Calculated properties

compound & space group & method & remark & highest optical phonon frequency at Γ [cm^-1] & lab value \\
\hline
monoclinic AlGa2Ni6 & C2/m & MACE-MPA-0 (machine-learned potential) & without LO-TO splitting & 296 & - \\
trigonal Sc2O3 & P-3m1 & PBEsol & without LO-TO splitting & 558 & Sc2O3 (Ia-3): highest zone-centre phonon = 669 cm⁻¹ (powder, Raman) \\